- NaLi<sub>3</sub>ZrSe<sub>2</sub>S<sub>2</sub> (Cmm2, #35): r²SCAN+SOC formation energy from the elements -1.5 eV/atom
- Co3Fe2Pt (P3m1): MACE-MPA-0 (machine-learned potential) elastic tensor component C<sub>44</sub> 49.02 GPa, Poisson's ratio from the Hill-averaged bulk and shear moduli 0.339, polycrystalline longitudinal sound velocity 5.079 km s⁻¹, polycrystalline transverse sound velocity 2.505 km s⁻¹, Debye temperature from elastic constants 360.6 K
- SnBiSe3 (R-3), +0.8% biaxial strain in the (0001) plane: r²SCANh computed min. direct gap 0.744 eV
- potassium niobium oxide (KNbO<sub>3</sub>) (Amm2, #38), sheared by +3% between the [001] and [100] axes: HSE (remark: doubtful) harmonic mean of the directional hole effective masses 1.521 m_e
- AlBi2Se4 (R-3m): HSE (remark: doubtful: it includes the strain energy of another functional's geometry) formation energy from the elements -0.4 eV/atom
- intermetallic FeAg<sub>2</sub>Cu<sub>3</sub>Sn<sub>6</sub> (P3m1, #156): DFT-LDA N(E) within ~0.4 eV of E<sub>F</sub> 0.567 states/eV per atom, spin polarization near E<sub>F</sub> -28.31 %, maximum local spin moment 1.837 μB
- cesium hafnium oxide (Cs<sub>4</sub>HfO<sub>4</sub>) (C2/m, #12): N12 CBM effective mass 0.81 m_e
- Cu8Ru (I4/mmm): WC V/N 12 Å3/atom
- BaCrF6 (R-3m), spins ferromagnetic: r²SCAN net spin moment 0.2 μ_B/atom
- Au<sub>2</sub>CdSiSe<sub>4</sub> (I-42m, #121): WC formation energy from the elements -0.2 eV/atom
- C<sub>5</sub>H<sub>4</sub>O<sub>3</sub> (P2<sub>1</sub>/c, #14), pressurized to 8 GPa: rVV10 V/N 8 Å3/atom; vs expt.: C5H4O3 (P21/c) at ambient pressure: volume = 10.32 Å³/atom (293 K, diffraction)
- titanium chloride (TiCl<sub>2</sub>) (Fmm2, #42): rVV10 (remark: doubtful) CBM effective mass 1.19 m_e
- intermetallic CrIr<sub>3</sub> (Pm-3m, #221), ε_[111] = +0.75%, uniaxial: TPSS N(E) within ~0.2 eV of E<sub>F</sub> 0.712 states/eV per atom, Fermi velocity averaged over the Fermi surface 5.740 10⁵ m/s, spin polarization near E<sub>F</sub> 42.25 %, maximum local spin moment 1.845 μB, E<sub>strained</sub> − E<sub>unstrained</sub> 1.535 meV/atom, uniaxial tensile stress (negative in compression) 4.824 GPa
- intermetallic W<sub>3</sub>Ta<sub>2</sub>TiAl<sub>2</sub> (Pm, #6): HSE V/N 16 Å3/atom
- LiYI4 (P-1): PET-OMat-S+D3(BJ) (machine-learned potential) shear modulus (VRH average) 8.90 GPa, Young's modulus E in the Hill approximation 22.45 GPa, highest Γ-point phonon frequency of the simulation cell 241.5 cm^-1, configurational energy (P2/m ordering taken as zero) -4.978 meV/atom, Poisson's ratio from the Hill-averaged bulk and shear moduli 0.262
- Mo3Co4Sn2 (P-3m1), +3.38% shear strain between [1-100] and [0001]: HISS N(E) within ~0.2 eV of E<sub>F</sub> 0.332 states/eV per atom, spin polarization near E<sub>F</sub> 21.03 %, maximum local spin moment 1.831 μB